Experimentally, AlZrCo2 (Fm-3m) has a saturation moment per atom of 0.152 μB (L2_1). When Heusler AlZrCo2 is calculated with DFT-PBE, the maximum magnetic moment on an individual atom is 0.63 μ_B, the magnetic polarization J is 0.21 T, the magnitude of the spin polarization at the Fermi level is 99 % and the E(lowest non-FM order) − E(FM) is 13 meV per magnetic atom.
We ran r²SCAN+U on monoclinic MnCa2GeO6 (space group P21/c, monoclinic) and found that its maximum magnetic moment on an individual atom is 2.61 μ_B, its magnetic polarization J is 0.34 T and its E(lowest non-FM order) − E(FM) is 2 meV per magnetic atom.
We ran r²SCAN+U on orthorhombic Ni15O16 (space group Cmmm, orthorhombic) and found that its maximum magnetic moment on an individual atom is 1.69 μ_B, its magnetic polarization J is 0.16 T, its magnitude of the spin polarization at the Fermi level is 100 % and its E(lowest non-FM order) − E(FM) is -68 meV per magnetic atom.
Measurements on SnMnPd2 (Fm-3m) find an ordered moment of 4.23 μB (for Mn, magnetic and neutron diffraction study) and a saturation moment per atom of 1.05 μB (ground state). We ran DFT-PBE on full-Heusler SnMnPd2 and found that its maximum magnetic moment on an individual atom is 3.96 μ_B, its magnetic polarization J is 0.74 T, its magnitude of the spin polarization at the Fermi level is 13 % and its E(lowest non-FM order) − E(FM) is 30 meV per magnetic atom.
We ran DFT-PBE on rhombohedral VSr2I6 (space group R-3, rhombohedral) and found that its maximum magnetic moment on an individual atom is 2.65 μ_B, its magnetic polarization J is 0.08 T and its E(lowest non-FM order) − E(FM) is 0.0 meV per magnetic atom.
When triclinic Ti2Al2Na2O7 (space group P1, triclinic) is calculated with r²SCAN+U, the maximum magnetic moment on an individual atom is 0.69 μ_B, the magnetic polarization J is 0.16 T and the E(lowest non-FM order) − E(FM) is 0.0 meV per magnetic atom.
We ran DFT (r2SCAN) on AcTiO3 (space group R-3c) (remark: the magnetic order is undecided) and found that its maximum magnetic moment on an individual atom is 0.65 μ_B, its magnetic polarization J is 0.18 T, its magnitude of the spin polarization at the Fermi level is 95 % and its E(lowest non-FM order) − E(FM) is 2 meV per magnetic atom.
When Li5Fe2N4 (space group I222) is calculated with DFT-PBE, the maximum magnetic moment on an individual atom is 2.13 μ_B and the magnetic polarization J is 0.00 T.
When orthorhombic NiYbH5 (space group Immm, orthorhombic) is calculated with DFT (r2SCAN) (remark: the magnetic order is undecided), the maximum magnetic moment on an individual atom is 0.21 μ_B, the magnetic polarization J is 0.03 T, the magnitude of the spin polarization at the Fermi level is 82 % and the E(lowest non-FM order) − E(FM) is -0.2 meV per magnetic atom.
We ran DFT (r2SCAN) on orthorhombic LiTcO5P (space group Cmme, orthorhombic) and found that its maximum magnetic moment on an individual atom is 1.43 μ_B, its magnetic polarization J is 0.00 T and its E(lowest non-FM order) − E(FM) is -281 meV per magnetic atom.
When orthorhombic OsLiO2F2 (space group P21212, orthorhombic) is calculated with DFT (r2SCAN), the maximum magnetic moment on an individual atom is 0.91 μ_B, the magnetic polarization J is 0.00 T and the E(lowest non-FM order) − E(FM) is -146 meV per magnetic atom.
When hexagonal Co4FeY (space group P6/mmm, hexagonal) is calculated with DFT (r2SCAN), the maximum magnetic moment on an individual atom is 2.85 μ_B, the magnetic polarization J is 1.24 T, the magnitude of the spin polarization at the Fermi level is 73 % and the E(lowest non-FM order) − E(FM) is 105 meV per magnetic atom.
We ran hybrid DFT (HSE06) on tetragonal Co2Mg4GeO8 (space group I4/mmm, tetragonal) and found that its maximum magnetic moment on an individual atom is 2.60 μ_B, its magnetic polarization J is 0.00 T and its E(lowest non-FM order) − E(FM) is -58 meV per magnetic atom.
We ran DFT (r2SCAN) on trigonal Fe3Si2O9H3 (space group P31m, trigonal) (remark: the magnetic order is undecided) and found that its maximum magnetic moment on an individual atom is 3.56 μ_B, its magnetic polarization J is 0.85 T, its magnitude of the spin polarization at the Fermi level is 100 % and its E(lowest non-FM order) − E(FM) is 0.0 meV per magnetic atom.
When cubic Cr4FeKSe8 (space group F-43m, cubic) is calculated with DFT (r2SCAN), the maximum magnetic moment on an individual atom is 3.66 μ_B, the magnetic polarization J is 0.25 T and the E(lowest non-FM order) − E(FM) is -57 meV per magnetic atom.
We ran DFT (r2SCAN) on orthorhombic Ni2GdCe (space group Amm2, orthorhombic) and found that its maximum magnetic moment on an individual atom is 7.13 μ_B, its magnetic polarization J is 1.15 T, its magnitude of the spin polarization at the Fermi level is 16 % and its E(lowest non-FM order) − E(FM) is 1 meV per magnetic atom.
When orthorhombic Pt3Mn2ZrSb3 (space group C222, orthorhombic) is calculated with DFT (r2SCAN), the maximum magnetic moment on an individual atom is 4.28 μ_B, the magnetic polarization J is 0.56 T, the magnitude of the spin polarization at the Fermi level is 100 % and the E(lowest non-FM order) − E(FM) is 28.6 meV per magnetic atom.
When cubic Re7U4Si6 (space group Im-3m, cubic) is calculated with DFT (r2SCAN), the maximum magnetic moment on an individual atom is 0.75 μ_B, the magnetic polarization J is 0.10 T, the magnitude of the spin polarization at the Fermi level is 40 % and the E(lowest non-FM order) − E(FM) is 30 meV per magnetic atom.
We ran DFT (r2SCAN) on rhombohedral CuK2IO6 (space group R3, rhombohedral) and found that its maximum magnetic moment on an individual atom is 0.98 μ_B, its magnetic polarization J is 0.00 T and its E(lowest non-FM order) − E(FM) is -4 meV per magnetic atom.
When triclinic N2O2CoF4 (space group P-1, triclinic) is calculated with r²SCAN+U+rVV10, the maximum magnetic moment on an individual atom is 3.07 μ_B, the magnetic polarization J is 0.00 T and the E(lowest non-FM order) − E(FM) is -77 meV per magnetic atom.
We ran DFT (r2SCAN) on monoclinic UNaN2 (space group C2/c, monoclinic) and found that its maximum magnetic moment on an individual atom is 0.93 μ_B, its magnetic polarization J is 0.00 T and its E(lowest non-FM order) − E(FM) is -16 meV per magnetic atom.
When monoclinic SnIn4Co2Hf4 (space group P2/m, monoclinic) is calculated with DFT (r2SCAN), the maximum magnetic moment on an individual atom is 1.04 μ_B, the magnetic polarization J is 0.00 T, the magnitude of the spin polarization at the Fermi level is 0.0 % and the E(lowest non-FM order) − E(FM) is -35 meV per magnetic atom.
When Cs3CoNbO5 (space group P21/m) is calculated with r²SCAN+U, the maximum magnetic moment on an individual atom is 2.33 μ_B, the magnetic polarization J is 0.00 T and the E(lowest non-FM order) − E(FM) is -138 meV per magnetic atom.
We ran r²SCAN+U on tetragonal FeK3BrF5 (space group P4/m, tetragonal) and found that its maximum magnetic moment on an individual atom is 3.93 μ_B, its magnetic polarization J is 0.00 T and its E(lowest non-FM order) − E(FM) is -88 meV per magnetic atom.